Y5Ge3 (P63/mcm): calculated and measured properties

### Density
| source | value | notes |
|---|---|---|
| measured | 5.4 g/cm³ | hexagonal |
| DFT (r2SCAN) | 5.46 g/cm³ | calculated |
| revTPSS | 5.57 g/cm³ | calculated |
| r2SCAN+rVV10 | 5.52 g/cm³ | calculated |
| DFT (PBEsol) | 5.65 g/cm³ | calculated |
| DFT (PBE) | 5.44 g/cm³ | calculated |

### Debye temperature
| source | value | notes |
|---|---|---|
| measured | 175 K | characteristic temperature |
| DFT (r2SCAN) | 357 K | calculated |

### Formation energy
| source | value | notes |
|---|---|---|
| measured | -718.4 kJ/mol, or -0.9307 eV/atom | formation enthalpy, 298.15 K |
| measured | -719 kJ/mol, or -0.931 eV per atom | formation enthalpy, give or take 0.052, at 298 K |
| DFT (r2SCAN) | -0.927 eV/atom | calculated |
| revTPSS | -0.948 eV/atom | calculated |
| r2SCAN+rVV10 | -0.948 eV/atom | calculated |
| DFT (PBE) | -0.843 eV/atom | calculated |
| SevenNet-0 (machine-learned potential) | -0.848 eV/atom | calculated |
| DFT (PBEsol) | -0.887 eV/atom | calculated |

### Resistivity at 300 K
| source | value | notes |
|---|---|---|
| measured | 130 μΩ cm | 298 K |
| DFT (r2SCAN) | 130 μΩ cm | calculated |

### Lattice constant a
| source | value | notes |
|---|---|---|
| measured | 8.47 Å | hexagonal |
| measured | 8.46 Å | D8_8 |
| measured | 8.49 Å | D8_8 |
| DFT (r2SCAN) | 8.495 Å | calculated |

### Band gap
| source | value | notes |
|---|---|---|
| measured | 0 eV | metallic, no gap |
| AM05 | 0.00 eV | calculated |
| LAK | 0.00 eV | calculated |
| DFT (PBEsol) | 0.00 eV | calculated |
| DFT (r2SCAN) | 0.00 eV | calculated |
| DFT (PBE) | 0.00 eV | calculated |
| revTPSS | 0.00 eV | calculated |
| rSCAN | 0.00 eV | calculated |
| r2SCAN+rVV10 | 0.00 eV | calculated |
| DFT-LDA | 0.00 eV | calculated |
| WC | 0.00 eV | calculated |

### Lattice constant c
| source | value | notes |
|---|---|---|
| measured | 6.36 Å | D8_8 |
| measured | 6.35 Å | hexagonal |
| DFT (r2SCAN) | 6.439 Å | calculated |